DFT results

ZrTa3N6 (space group P21/m) | r²SCAN | V/N 10.2 Å3/atom
RbCu2VS4 (space group Ama2) | HSE | theoretical electronic band gap 2.15 eV; vs observed: band gap 1.45 eV (optical measurement)
lithium calcium germanate (Li2CaGeO4) (space group I-42m) | r²SCAN | formation energy per atom -2.45 eV per atom
Cu2CdSiSeS3 (space group Cm) | r²SCAN | formation energy per atom -0.59 eV per atom
CaNi2Ge2 (space group I4/mmm), (102) surface, no spin | r²SCAN | surface energy per unit area 1.19 J/m2
Y5GeSe4 (space group I4/m) | the RPA on the bulk modulus (on r2SCAN's orbitals) | B_RPA 81.3 GPa
MnFe2Co3(110) surface (space group P4/mmm) | r²SCAN | work function φ 4.80 eV
HfNi5 (space group F-43m) | r2SCAN, Reuss's bound at 300 K | bulk modulus in the Reuss approximation at T = 300 K from the r2SCAN meta-GGA 194.7 GPa
K4Ni3O6 (space group P1) | r2SCAN+U | magnetization M 0.00 μB/atom
Fe5Pd7 (space group P4/mmm) | r²SCAN | magnetization M 1.53 μB/atom
Ti3CS (space group P63mc) | the RPA on the bulk modulus (on r2SCAN's orbitals) | B_RPA 152 GPa
orthorhombic molybdenum nickel boride | r²SCAN | D_calc 8.85 g cm⁻³ | decomposition energy ΔEd (compound minus competing phases) -24 meV per atom | cohesive energy (E_coh) 6.16 eV per atom | Fermi-level density of states 0.35 per eV per atom; vs observed: density 8.836 g/cm³